Simulation summary

Al5PAs2Sb2 (Cm)
functional: MACE-MPA-0 (machine-learned potential)
formation energy: -0.35 eV/atom

lead titanium nitride (PbTiN$_2$) (P4/nmm, no. 129)
functional: PET-OMAD-S (machine-learned potential)
formation energy: -0.74 eV/atom

wurtzite GaN (P63mc)
functional: DFT-PBEsol
formation energy: -0.53 eV/atom
experiment: formation enthalpy = -130 kJ/mol (a quantity whose measured values have been debated)

magnesium zinc oxide (MgZn$_2$O$_3$) (P6$_3$mc, no. 186)
functional: DFT-PBE
formation energy: -1.85 eV/atom

hexagonal VSi$_2$
functional: DFT-PBE
formation energy: -0.48 eV/atom
experiment: formation enthalpy = -122 kJ/mol (298 K, Knudsen effusion mass spectrometry)

strontium lanthanum vanadium oxide (Sr$_2$LaVO$_6$) (I4/m, no. 87)
functional: PBE+U
formation energy: -3.09 eV/atom

gallium aluminum nitride (GaAlN$_2$) (R-3m, no. 166)
functional: rev-vdW-DF2
formation energy: -0.77 eV/atom

VNbC2 (R-3m)
functional: DFT-PBE
remark: doubtful: it includes the strain energy of another functional's geometry
formation energy: -0.51 eV/atom